We ran DFT (LDA) on Al2NP (P-4m2, no. 115) (remark: doubtful: the average over energy may be far from the value at the Fermi level itself, and can even change the other way) and found that its density of states within about 0.2 eV of the Fermi energy is 0.140 states/eV per atom.
When Cu3AsS4 (P-43m, no. 215) (biaxial ε∥ = +2.4%, (001) plane) is calculated with DFT-r2SCAN, the density of states within about 0.2 eV of the Fermi energy is 0.304 states/eV per atom, the ΔE vs. the undeformed cell is 5.663 meV per atom and the mean in-plane stress (negative in compression) is 1.988 GPa.
When Ti6AgSb2 (P-62m) is calculated with HISS+SOC, the density of states within about 0.2 eV of the Fermi energy is 0.583 states/eV per atom.
We ran DFT-HSE06 on intermetallic Zr3CuZn2 (P4/mmm, no. 123) and found that its density of states within about 0.2 eV of the Fermi energy is 0.700 states/eV per atom.
We ran AM05 on WPd2Ag (P4/mmm) and found that its density of states within about 0.2 eV of the Fermi energy is 0.486 states/eV per atom and its avg. Fermi velocity vF is 5.910 10⁵ m/s.
When Sc2Zr2Cu (I4/mmm) (on the lattice of Sc2Zr2Ag) is calculated with DFT-r2SCAN, the density of states within about 0.2 eV of the Fermi energy is 1.409 states/eV per atom, the ħω_p (directional average) is 3.386 eV, the basal-plane Drude plasma energy ħω_p is 3.620 eV, the free-carrier plasma energy in the c direction is 2.862 eV, the bulk resistivity × MFP, directional mean is 11.48 10⁻¹⁶ Ω m² and the basal-plane resistivity scaling figure of merit (ρ0λ) is 10.41 10⁻¹⁶ Ω m².
We ran DFT-PBEsol on La3Zn2Ga (Cmmm) and found that its density of states within about 0.2 eV of the Fermi energy is 1.068 states/eV per atom, its G_Hill is 24.89 GPa, its Young's modulus E in the Hill approximation is 64.67 GPa, its ħω_p (directional average) is 4.097 eV, its bulk resistivity × MFP, directional mean is 12.36 10⁻¹⁶ Ω m² and its Poisson's ratio (Voigt–Reuss–Hill average) is 0.299.
When intermetallic AgZrZnSn (Pmmm, no. 47) (constrained to the MgZrZnSn lattice) is calculated with DFT (LDA), the density of states within about 0.2 eV of the Fermi energy is 0.371 states/eV per atom and the avg. Fermi velocity vF is 6.088 10⁵ m/s.
When Heusler HfPd2Sn (Fm-3m, no. 225) is calculated with DFT-HSE06, the density of states within about 0.2 eV of the Fermi energy is 0.280 states/eV per atom and the avg. Fermi velocity vF is 7.053 10⁵ m/s.
We ran optB86b-vdW on Li2AuSi (F-43m) (on the lattice of Li2AuGe) and found that its density of states within about 0.2 eV of the Fermi energy is 0.275 states/eV per atom and its avg. Fermi velocity vF is 9.206 10⁵ m/s.
When 1T-NbSe2 (P-3m1) (at 2 GPa) is calculated with rVV10, the density of states within about 0.2 eV of the Fermi energy is 0.611 states/eV per atom and the avg. Fermi velocity vF is 4.573 10⁵ m/s.
We ran LAK on L10 VPt (ε_biax = +2% in the (001) plane, all other strains zero) and found that its density of states within about 0.2 eV of the Fermi energy is 0.721 states/eV per atom, its avg. Fermi velocity vF is 4.267 10⁵ m/s, its ΔE vs. the undeformed cell is 18.00 meV per atom and its mean in-plane stress (negative in compression) is 10.16 GPa.
When intermetallic Nb2CrMn (Fm-3m, no. 225) is calculated with SCAN+rVV10, the density of states within about 0.2 eV of the Fermi energy is 0.817 states/eV per atom and the avg. Fermi velocity vF is 4.145 10⁵ m/s.
When CsCl-type cobalt monosilicide (uniaxial [001] strain of +1%) is calculated with HSE12s, the density of states within about 0.2 eV of the Fermi energy is 0.118 states/eV per atom, the electron spin polarization in an energy window around EF is 36.00 %, the maximum spin magnetic moment on a single atom is 1.196 Bohr magnetons, the ΔE vs. the undeformed cell is 0.434 meV per atom and the σ (uniaxial, tension positive) is 1.479 GPa.
We ran DFT (LDA) on intermetallic Hf2Ru (P4/mmm, no. 123) (constrained to the Ta2Ru lattice) and found that its density of states within about 0.2 eV of the Fermi energy is 0.677 states/eV per atom.
When intermetallic Fe8Al (I4/mmm, no. 139) is calculated with DFT-r2SCAN, the density of states within about 0.2 eV of the Fermi energy is 0.662 states/eV per atom, the electron spin polarization in an energy window around EF is -47.36 % and the maximum spin magnetic moment on a single atom is 2.759 Bohr magnetons.
When HfReSe2Te2 (P-6m2, no. 187) is calculated with r2SCAN+rVV10, the density of states within about 0.2 eV of the Fermi energy is 0.452 states/eV per atom.
We ran DFT-PBEsol on the tantalum ruthenium silicide TaRuSi (Cmcm, no. 63) and found that its density of states within about 0.2 eV of the Fermi energy is 0.603 states/eV per atom, its G_Hill is 117.5 GPa, its Young's modulus E in the Hill approximation is 305.3 GPa, its ħω_p (directional average) is 4.462 eV, its bulk resistivity × MFP, directional mean is 11.03 10⁻¹⁶ Ω m² and its Poisson's ratio (Voigt–Reuss–Hill average) is 0.299.
We ran TPSS on intermetallic W3Ir (Pm-3n, no. 223) and found that its density of states within about 0.2 eV of the Fermi energy is 0.954 states/eV per atom.
We ran AM05 on intermetallic VNi2 (Immm, no. 71) (constrained to the MoNi2 lattice) and found that its density of states within about 0.2 eV of the Fermi energy is 0.979 states/eV per atom and its avg. Fermi velocity vF is 3.119 10⁵ m/s.
We ran HSE12 on ordered Hf2In0.5Al0.5 (P-6m2, no. 187) and found that its density of states within about 0.2 eV of the Fermi energy is 0.662 states/eV per atom, its G_Hill is 62.11 GPa, its Young's modulus E in the Hill approximation is 158.3 GPa, its elastic tensor component C11 is 203.5 GPa, its elastic tensor component C12 is 112.0 GPa and its elastic tensor component C13 is 47.60 GPa.
We ran DFT-HSE06 on intermetallic Nb3Au (Pm-3n, no. 223) (ε_biax = +3% in the (111) plane, all other strains zero) and found that its density of states within about 0.2 eV of the Fermi energy is 1.256 states/eV per atom, its ΔE vs. the undeformed cell is 37.96 meV per atom and its mean in-plane stress (negative in compression) is 10.97 GPa.
We ran SCAN on InB2P2Sb (P3m1, no. 156) (constrained to the GaB2P2Sb lattice) and found that its density of states within about 0.2 eV of the Fermi energy is 0.128 states/eV per atom.
Measurements on Mn2GaC (P63/mmc) find an ordered moment of 1.51 μB (film, 150 nm, for Mn, 300 K, neutron diffraction). When the manganese gallium carbide Mn2GaC (P63/mmc, no. 194) (constrained to the Mo2GaC lattice) is calculated with DFT-HSE06, the density of states within about 0.2 eV of the Fermi energy is 0.346 states/eV per atom, the electron spin polarization in an energy window around EF is 8.14 % and the maximum spin magnetic moment on a single atom is 3.471 Bohr magnetons.
When B19 WIr is calculated with DFT-PBEsol, the density of states within about 0.2 eV of the Fermi energy is 0.607 states/eV per atom and the avg. Fermi velocity vF is 5.903 10⁵ m/s.
We ran vdW-DF3-opt1 on intermetallic LaCuPdAu (Pmmm, no. 47) and found that its density of states within about 0.2 eV of the Fermi energy is 0.621 states/eV per atom and its avg. Fermi velocity vF is 4.111 10⁵ m/s.
We ran DFT (LDA) on Sc4P3Se (Pm-3m, no. 221) and found that its density of states within about 0.2 eV of the Fermi energy is 0.204 states/eV per atom, its G_Hill is 72.27 GPa, its Young's modulus E in the Hill approximation is 177.9 GPa, its elastic tensor component C11 is 258.6 GPa, its elastic tensor component C12 is 35.72 GPa and its elastic tensor component C44 is 53.71 GPa.
We ran vdW-DF2 on BaInGa3 (I-4m2) and found that its density of states within about 0.2 eV of the Fermi energy is 0.375 states/eV per atom.
We ran optB88-vdW on the rubidium cesium lead arsenide RbCsPb2As2 (C2/m, no. 12) and found that its density of states within about 0.2 eV of the Fermi energy is 0.060 states/eV per atom.
When zirconium monoxide (ZrO) (Fm-3m, no. 225) (constrained to the ZrC lattice) is calculated with DFT-PBEsol, the density of states within about 0.2 eV of the Fermi energy is 0.525 states/eV per atom and the avg. Fermi velocity vF is 7.141 10⁵ m/s.
We ran HISS on intermetallic TaNi6Sn (P4/mmm, no. 123) and found that its density of states within about 0.2 eV of the Fermi energy is 0.387 states/eV per atom.
When intermetallic Sr2Ag (Pnnm, no. 58) (pressure: 4 GPa) is calculated with DFT-r2SCAN, the density of states within about 0.2 eV of the Fermi energy is 0.705 states/eV per atom.